{"formula": "LiAlC4N4", "sg": "P-43m", "xc": "WC", "remark": "without LO-TO splitting", "top zone-centre optical mode [cm-1]": 2235}
{"formula": "MnAu8Cu2", "sg": "C2/m", "case": "(100) in-plane biaxial strain of -0.75%", "xc": "HSE06", "density of states within about 0.4 eV of the Fermi energy [states/eV per atom]": 0.235, "spin polarisation in the vicinity of the Fermi level [%]": -2.94, "highest spin moment of any atom [μ_B]": 4.496}
{"formula": "K3GaH2F4", "sg": "C2/m", "xc": "r2SCAN", "heat of formation [eV per atom]": -2.13}
{"formula": "MgSn3O4", "sg": "P4mm", "case": "P = 0.5 GPa", "xc": "MACE-MPA-0+D3(BJ) (machine-learned potential)", "atomic volume [Å^3/atom]": 17.4}
{"formula": "AgNi2IO6", "sg": "R3", "case": "(0001) in-plane biaxial strain of -1%", "xc": "GAM", "remark": "not the ground state", "magnetization M [Bohr magnetons per atom]": 0.18}
{"formula": "δ′-NbN", "case": "+1.5% axial strain in the [11-20] direction", "xc": "optB88-vdW", "density of states within about 0.2 eV of the Fermi energy [states/eV per atom]": 0.217, "Fermi-surface average of v_F [10⁵ m/s]": 4.355, "energy difference ΔE with respect to the unstrained lattice [meV/atom]": 3.590, "uniaxial stress (tension positive) [GPa]": 6.863}
{"formula": "Cd7SSe4Te2", "sg": "R-3m", "xc": "r2SCAN", "heat of formation [eV per atom]": -0.56}
{"formula": "C20H8N2S4", "sg": "P21", "case": "P = 3 GPa", "xc": "optPBE-vdW", "average electron effective mass [m₀]": 7.57}
{"formula": "In2TiCl6", "sg": "P-3m1", "xc": "rev-vdW-DF2", "heat of formation [eV per atom]": -1.45}
{"formula": "ZrVSi2O7", "sg": "C2", "case": "no spin", "xc": "revTPSS", "computed band gap [eV]": 0.00}
{"formula": "KYbBr3", "sg": "Pm-3m", "case": "(111) in-plane biaxial strain of +1.5%", "xc": "ωB97X", "atomic volume [Å^3/atom]": 36.8}
{"formula": "CsKSn2As2", "sg": "P3m1", "xc": "r2SCAN", "average electron effective mass [m₀]": 0.14}
{"formula": "Ag3Cu2F7", "sg": "I4/mmm", "case": "P = 16 GPa", "xc": "PBEsol", "reflectance at 589 nm [%]": 11.78, "n at 589 nm": 0.812, "imaginary refractive index (589 nm)": 0.631, "n at 193 nm": 1.652, "imaginary refractive index (193 nm)": 0.438}
{"formula": "CrPdP", "sg": "P-62m", "case": "↑↑↓ spin order", "xc": "OFR2", "magnetization M [Bohr magnetons per atom]": 0.34}
{"formula": "Pb2Sn2STe3", "sg": "P4mm", "xc": "PBEsol", "reflectance at 589 nm [%]": 67.31, "n at 589 nm": 4.726, "n at 193 nm": 1.192, "imaginary refractive index (193 nm)": 1.833}
{"formula": "Ga2Al4P3Sb3", "sg": "P-4m2", "case": "ordering with P-4m2 symmetry, 22% of pairs unlike", "xc": "TASK", "remark": "doubtful", "average electron effective mass [m₀]": 0.25}
{"formula": "BaCaSn2O6", "sg": "R32", "xc": "rigid-ion Morse (force field)", "remark": "without LO-TO splitting", "top zone-centre optical mode [cm-1]": 848}
{"formula": "Nb2CoCuAl4", "sg": "R-3m", "xc": "SevenNet-0 (machine-learned potential)", "elastic stiffness c11 [GPa]": 116.5, "elastic stiffness c12 [GPa]": 234.2, "elastic stiffness c13 [GPa]": 87.04, "elastic stiffness c33 [GPa]": 337.9, "elastic stiffness c44 [GPa]": 12.38}
{"formula": "CrCoPt6", "sg": "P4mm", "case": "+2% biaxial strain in the (001) plane, other dimensions held", "xc": "r2SCAN+rVV10", "density of states within about 0.4 eV of the Fermi energy [states/eV per atom]": 1.022, "highest spin moment of any atom [μ_B]": 3.339}
{"formula": "ferberite (FeWO4)", "xc": "WC", "atomic volume [Å^3/atom]": 10.8, "experimental value": "volume = 11.25 Å³/atom (diffraction)"}
{"formula": "MnPdSeS3", "sg": "Cm", "case": "+0.8% axial strain in the [010] direction", "xc": "rev-vdW-DF2", "highest spin moment of any atom [μ_B]": 2.657, "energy difference ΔE with respect to the unstrained lattice [meV/atom]": 0.368, "uniaxial stress (tension positive) [GPa]": 0.900}
{"formula": "TiNb15", "sg": "Pm-3m", "case": "(110) in-plane biaxial strain of +0.8%", "xc": "PET-OMAD-S (machine-learned potential)", "atomic volume [Å^3/atom]": 17.5}
{"formula": "CdBH5", "sg": "C2/c", "case": "-1.5% equibiaxial strain in (001), other strain components zero", "xc": "r2SCAN", "computed lowest direct bandgap [eV]": 2.884}
{"formula": "face-centered cubic Pd", "xc": "r2SCAN", "density of states within about 0.2 eV of the Fermi energy [states/eV per atom]": 2.190, "Fermi-surface average of v_F [10⁵ m/s]": 2.873, "Voigt–Reuss–Hill shear modulus [GPa]": 46.20, "Hill Young's modulus E_H [GPa]": 127.9, "elastic stiffness c11 [GPa]": 215.6, "elastic stiffness c12 [GPa]": 168.6, "experimental value": "shear modulus = 48 GPa (fcc, 293 K), Young's modulus = 117 GPa (cold worked), C11 = 222.13 GPa (single crystal, 293 K, ultrasonic), C12 = 176.1 GPa (fcc, 0 K)"}
{"formula": "Hf4Ta4MnFe7", "sg": "P-43m", "xc": "PBEsol", "atomic volume [Å^3/atom]": 14.3}
{"formula": "La5AgS8", "sg": "I-4", "xc": "r2SCAN0", "computed lowest direct bandgap [eV]": 3.758}
{"formula": "Cs2CaMn2Te4", "sg": "C2/m", "case": "(010) in-plane biaxial strain of +2.4%", "xc": "CAM-B3LYP", "magnetization M [Bohr magnetons per atom]": 0.00}
{"formula": "Nb6PdPt", "sg": "Pm-3", "xc": "HSE06", "atomic volume [Å^3/atom]": 17.0}
{"formula": "MgCd2Te3", "sg": "C2", "xc": "r2SCAN", "average electron effective mass [m₀]": 0.11}
{"formula": "Ga7N3As3Sb", "sg": "Imm2", "xc": "r2SCAN", "atomic volume [Å^3/atom]": 17.9}
{"formula": "CrFeNi6", "sg": "P4/mmm", "xc": "PBEsol", "cell length a [angstrom]": 3.488, "lattice parameter c [angstrom]": 6.981, "D_calc [g/cc]": 8.994, "avg. NN distance r_NN [angstrom]": 2.465}
{"formula": "Cu6Sn", "sg": "R-3m", "xc": "r2SCAN+D3(BJ)", "computed band gap [eV]": 0.00}